{"formula": "Na2SiSeO6", "sg": "R3", "xc": "r2SCAN+D3(BJ)", "calculated smallest valence-to-conduction band gap at the same k-point [eV]": 3.912}
{"formula": "CaO", "sg": "P63/mmc", "case": "-0.75% biaxial strain in the (0001) plane", "xc": "r2SCAN+D4", "calculated energy gap [eV]": 3.8, "observed": "unstrained CaO (Fm-3m): band gap = 6.9 eV (direct, optical)"}
{"formula": "cubic Ta3Pt", "sg": "Pm-3n", "xc": "HSE06", "K0 [GPa]": 245}
{"formula": "cubic RaSnO3", "sg": "Pm-3m", "xc": "PBEsol", "formation energy [eV per atom]": -2.2}
{"formula": "Sc2AuIn", "sg": "P4/mmm", "case": "at 1 GPa", "xc": "LDA", "V/N [A^3/atom]": 19}
{"formula": "alpha-SnSe", "sg": "Pnma", "case": "+6.75% shear strain between [010] and [100]", "xc": "HSE06", "calculated smallest valence-to-conduction band gap at the same k-point [eV]": 1.336, "observed": "unstrained SnSe (orthorhombic layered Pmcn, Pnma): smallest direct gap = 1.05 eV (300 K, polarised white-light reflection/transmission)"}
{"formula": "tetragonal Ta2MoZn", "sg": "P4/mmm", "xc": "r²SCAN", "calculated energy gap [eV]": 0.0}
{"formula": "rhombohedral NaGdSe2", "sg": "R-3m", "case": "-1.6% isotropic strain within the (0001) plane", "xc": "PBEsol", "remark": "without LO-TO splitting", "highest-frequency Γ mode without LO–TO splitting [cm⁻¹]": 187}
{"formula": "tetragonal In4GaAs5", "sg": "I-4", "xc": "r²SCAN", "lowest Γ-point phonon frequency excluding acoustic modes (imaginary reported as negative) [cm⁻¹]": 64.88}
{"formula": "BaMgSbF", "sg": "P4/nmm", "xc": "r²SCAN", "remark": "without LO-TO splitting", "highest-frequency Γ mode without LO–TO splitting [cm⁻¹]": 290}
{"formula": "rhombohedral YScIn2N4", "sg": "R3m", "case": "uniaxial strain ∥ [0001]: -2%", "xc": "PBEsol", "unit-cell edge length a [Å]": 3.328, "lattice constant c [Å]": 31.28, "mass per unit volume [g/cc]": 6.964, "mean nearest-neighbor separation [Å]": 2.302, "shortest Sc–neighbor distance in the first coordination shell [Å]": 2.243, "largest Sc–ligand distance in the first coordination shell [Å]": 2.303}
{"formula": "monoclinic Y3Sc2InN6", "sg": "C2/m", "xc": "HSE06", "calculated smallest valence-to-conduction band gap at the same k-point [eV]": 1.702}